First-principles data

ordered Sn₀.₂₅Ge₀.₇₅Se (Cm) by PBE0 (remark: doubtful: the step to a band edge, which was taken from another method's bands, may not hold here) → calculated direct gap Eg,dir 0.745 eV
FeNi2Cu (R3m) by EAM (force field) → B0 146 GPa
HgP₆Sn₃Zn₂ (P4̄m2), +3% isotropic strain within the (001) plane by DFT-PBE → strain along the (001) plane normal -3.114 %
beta-nickel monoaluminide by DFT-r2SCAN → V/N 12 A^3/atom; vs observed: volume 11.96 Å³/atom (diffraction)
hcp Mg (P63/mmc), +0.75% uniaxial strain along [11-20] by DFT (LDA) (remark: without LO-TO splitting) → top zone-centre optical mode 267 1/cm; vs observed: unstrained Mg (hcp, P63/mmc): highest zone-centre phonon 7.23 THz (290 K, Γ3+ mode, from force-constant fit to measured phonon data)
Hf₃O₈Sn (Amm2) by DFT-PBE → longest Sn–neighbour distance in the first coordination sphere 2.082 Å
rock-salt lead telluride (Fm3̄m) by r2SCAN+rVV10 → B0 45 GPa; vs observed: bulk modulus 41.1 GPa (single crystal, 303.2 K, from single-crystal elastic constants)
CaO₂OsSe (P4/mmm), under 6 GPa by DFT-PBE → volumetric strain -5.515 %
CoFeNiPt (Pmmm), +1.5% axial strain in the [010] direction by DFT-PBEsol → longest Ni–neighbour distance in the first coordination sphere 2.599 Å, average lateral strain -0.544 %
AlAs₆Ga₅ (C222), +2% isotropic strain within the (001) plane by DFT-PBE → strain-induced change in total energy 5.991 meV per atom, average in-plane stress (tensile positive) 1.974 GPa
B₄Fe₄La (P4₂/n) by DFT-PBE → E_form -0.4 eV per atom
rock-salt SnP (Fm-3m) by DFT-PBE → calculated Eg 0.0 eV
Co₃NiSi₈ (R3̄m), -1% axial strain in the [112̄0] direction by DFT-PBE → calculated Eg 0.0 eV
Ga₂Sb₄Se₆Te₃, sheet by DFT-PBE → a-axis length 4.088 Å, b 20.10 Å, average nearest-neighbor distance ⟨dNN⟩ 2.618 Å, distance between the outermost atomic planes 8.941 Å, shortest bond length from Se to its first coordination sphere 2.407 Å, longest Se–neighbour distance in the first coordination sphere 3.060 Å
O₅TaV (Pm), under 4.5 GPa by optB88-vdW → calculated direct gap Eg,dir 1.305 eV
ordered InP₀.₅As₀.₅ (P4̄m2), +0.75% axial strain in the [001] direction by DFT-PBEsol (remark: doubtful: the gap is so narrow that the bands may be crossed or inverted) → calculated direct gap Eg,dir 0.030 eV
BaTaO3 (Pm-3m) by PET-OMat-S (machine-learned potential) → B0 174 GPa
Ce2SrPbO6 (R3), -3% biaxial strain in the (11-20) plane, other dimensions held by DFT-PBEsol (remark: doubtful) → conduction-band effective mass 8.75 m_e
ordered Sn₀.₅Si₀.₅O₂ (Cmmm) by HSE03 → calculated Eg 3.3 eV
Al₃As₂P (P3m1), +3% [112̄0]/[0001] shear strain by DFT (LDA) → hole eff. mass (directional harmonic avg.) 0.294 m_e, strain-induced change in total energy 2.295 meV per atom, shear stress 1.140 GPa
O₆RuSr₂Ti (I4/m) by DFT-PBEsol → ρ 5.889 g/cm³, average nearest-neighbor distance ⟨dNN⟩ 2.087 Å, a-axis length 5.505 Å, cell parameter along the c axis 7.819 Å, mean distance between the titanium site and the 6 closest atoms 1.945 Å
CdMgSSe (P3m1) by B3LYP → calculated direct gap Eg,dir 2.603 eV
tetragonal silver iodide (P4/nmm) by PBE+D3 → V/N 32 A^3/atom; vs observed: AgI (P6mm): volume 34.45 Å³/atom (diffraction)
NiAs-type MgTe (P63/mmc), +2% biaxial strain in the (10-10) plane by DFT-r2SCAN → hole eff. mass (directional harmonic avg.) 0.394 m_e, strain-induced change in total energy 5.976 meV per atom, average in-plane stress (tensile positive) 1.764 GPa
ordered InAs₀.₅Sb₀.₅ (P4̄m2), -1.5% isotropic strain within the (100) plane by DFT-PBE → calculated Eg 0.0 eV; vs observed: InAs0.5Sb0.5 (alloy, zinc blende, F-43m): band gap 0.11 eV (film, 5 K, magneto-infrared transmission)
GeMnPt (P6̄2m) by DFT-PBE → maximum spin magnetic moment on a single atom 3.460 μ_B
AlGaIn₂O₆ (Cm), +4.5% biaxial (100) strain at constant perpendicular cell length by DFT-PBEsol → calculated direct gap Eg,dir 1.419 eV
OSZn₂ (Cm), +1.5% [001]/[100] shear strain by WC → conduction-band effective mass 0.16 m_e
Ta3NbC2N2 (P3m1), +1% uniaxial strain along [0001] by DFT-PBE → DOS within ~0.2 eV of EF 0.591 states/eV per atom, strain-induced change in total energy 1.009 meV per atom, uniaxial stress (+ tensile, − compressive) 2.286 GPa
MoO₆Te (P4/mbm) by DFT-PBEsol (remark: doubtful: the gap is so narrow that the bands may be inverted) → hole eff. mass (directional harmonic avg.) 1.649 m_e
diamond-cubic Ge (Fd-3m) by DFT-PBEsol → V/N 23 A^3/atom; vs observed: volume 22.64 Å³/atom (298 K, diffraction)
InN₃Sc₂ (Immm), under 4 GPa by DFT-PBE → calculated direct gap Eg,dir 1.633 eV